Calculated properties

Li2RhScO4 (space group P-3m1), on the lattice of Li2RhAlO4 by WC → mean electron mass 0.82 m_e
GeSe2 (germanium diselenide), 2D sheet, biaxial strain ε∥ = +1.6% by PBE → electron affinity 5.8 eV
ScIn2AlO6 (space group R3), R3 order with 100% unlike pairs by PBEsol → energy relative to the R3 order with 42% unlike pairs -4.345 meV/atom
Ta2ZnSn (space group Pmmm) by PBE → volume 18 Å³/atom
Ge3Si13 (space group Cm), +1.6% biaxial strain in the (001) plane by HSE06@PBE → calculated band gap 0.9 eV
B3N2P (space group P3m1) by PET-OMat-S (machine-learned potential) → volume 8 Å³/atom
NbMoS3Se (space group P3m1), at 6 GPa by optB88-vdW → volume 18 Å³/atom
HfMoS4, 2D sheet, biaxial strain ε∥ = +0.75% by rev-vdW-DF2 → density of states within about 0.2 eV of the Fermi level 0.536 states/eV per atom, energy relative to the unstrained cell 1.406 meV/atom, mean in-plane stress, positive in tension 0.997 N/m
cubic BaTiO3 (space group Pm-3m), +2.25% shear strain between [110] and [001] by GW (G0W0@PBE) → calculated band gap 3.0 eV; vs experimental value: unstrained BaTiO3 (Pm-3m): band gap = 3.41 eV (thermal gap from high-temperature equilibrium conductivity (above 600 C), conductivity minimum vs PO2)
Gd2IrRh4B4 (space group Fmmm) by PBE+U → energy of formation -0.7 eV/atom
BiSb3Se2Te4, 2D sheet, -0.8% in-plane uniaxial strain perpendicular to the shortest lattice vector by HSE06 → calculated smallest direct gap 1.310 eV
Cs2TlFeF6 (space group Fm-3m) by PBEsol → largest spin moment on one atom 4.156 μB
NbZrO4 (space group P-4m2) by PBE (remark: without LO-TO splitting) → top optical phonon 630 cm-1
ZrSiO4 (zirconium silicate) (space group P2), fixed TiSiO4 cell by HSE06 → calculated band gap 6.6 eV; vs experimental value: unstrained ZrSiO4 (amorphous): band gap = 6.0 eV
β-cobalt by SevenNet-0 (machine-learned potential) → shear modulus (Hill average) 56.43 GPa, Young's modulus (Hill average) 146.8 GPa, elastic constant C11 168.5 GPa, elastic constant C12 99.44 GPa, elastic constant C44 78.41 GPa; vs experimental value: Young's modulus = 199.7 GPa (β (fcc), 298 K), C11 = 225 GPa (298 K), C12 = 160 GPa (298 K), C44 = 92 GPa (298 K); Co (P63/mmc): shear modulus = 79 GPa
LaYLu2O6 (space group P-3m1) by LDA → volume 15 Å³/atom
CuZnGe2O6 (space group R3) by MACE-MPA-0 (machine-learned potential) (remark: without LO-TO splitting) → top optical phonon 634 cm-1
BN (boron nitride) (space group P6_3/mmc), -0.5% isotropic strain within the (0001) plane by rVV10 → lattice constant a 2.503 Å, density 2.272 g/cm³, mean distance to the nearest neighbour 1.445 Å, shortest distance from B to its first shell of neighbours 1.445 Å, longest distance from B to its first shell of neighbours 1.445 Å, strain normal to the (0001) plane -0.083 %; vs experimental value: unstrained BN (hexagonal, P63/mmc): a = 2.5, c = 6.65 Å, density = 2.28 g/cm³ (theoretical (X-ray) density)
ordered Cd0.75Zn0.25Te (space group P-43m) by r2SCAN → shear modulus (Hill average) 16.53 GPa, Young's modulus (Hill average) 43.92 GPa, elastic constant C11 56.34 GPa, elastic constant C12 35.88 GPa, elastic constant C44 22.80 GPa
LiCaMg2 (space group P4/mmm), +2.4% biaxial strain in the (001) plane by PBE+D3(BJ) → density of states within about 0.2 eV of the Fermi level 0.549 states/eV per atom, mean in-plane stress, positive in tension 1.086 GPa
Sr2TiSnO6 (space group I4/m), +1% uniaxial strain parallel to [001] by PBE → mean electron mass 0.57 m_e
CuZnO2 (space group P-6m2) by MACE-MPA-0 (machine-learned potential) (remark: doubtful: the cell is unstable against strain in DFT) → bulk modulus 149 GPa
CdMgSn2O6 (space group R3), +2.4% isotropic strain within the (11-20) plane by r²SCAN+D3(BJ) → hole mass (harmonic mean over directions) 2.186 m_e
C (carbon), 2D sheet, +1% in-plane uniaxial strain perpendicular to the shortest lattice vector by PBE → work function 4.3 eV
Cd4Zn4S7Se (space group P3m1) by HSE06@PBE → calculated band gap 2.1 eV
LiMnPO4 (lithium manganese phosphate) (space group P-42_1m) by PBE+U (remark: not the ground state) → net moment 0.7 μB/atom
LaLuO3 (lanthanum lutetium oxide) (space group Pnma) by MACE-MPA-0 (machine-learned potential) → volume 15 Å³/atom
zincblende chromium(II) selenide by r2SCAN (remark: doubtful: it includes the strain energy of another functional's geometry) → energy of formation -0.5 eV/atom
In4NPAs2 (space group P-42m) by GFN1-xTB (tight binding) (remark: without LO-TO splitting) → top optical phonon 376 cm-1
K3NbO8 (space group I-42m), on the lattice of Rb3NbO8 by HSE06@PBE → calculated band gap 5.0 eV
ordered NbAs0.5P0.5 (space group Imm2) by MACE-MPA-0 (machine-learned potential) → volume 17 Å³/atom
PdAu (space group Imm2) by r2SCAN → energy of formation -0.1 eV/atom